Task: estimate the AK13 result for InYAl2N4 (P3m1) (-1.5% biaxial strain in the (0001) plane).
Answer: calculated smallest direct gap 2.243 eV

Q: What does sX-LDA give for C16H30Si2 (P-1, #2)?
A: The calculated smallest direct gap is 4.583 eV and the directionally averaged hole effective mass (harmonic mean) is 3.755 m_e.

Q: What does hybrid DFT (HSE06) give for SrTa4O11 (P6322, #182) (+2% axial strain in the [1-100] direction)?
A: The calculated smallest direct gap is 5.221 eV.

Q: What does hybrid DFT (HSE06) give for BiTaO4 (I41/amd)?
A: The calculated smallest direct gap is 4.536 eV and the directionally averaged hole effective mass (harmonic mean) is 0.703 m_e.
Measurements on BiTaO4 (P-1) find a band gap of 2.77 eV (powder, UV-visible diffuse reflectance).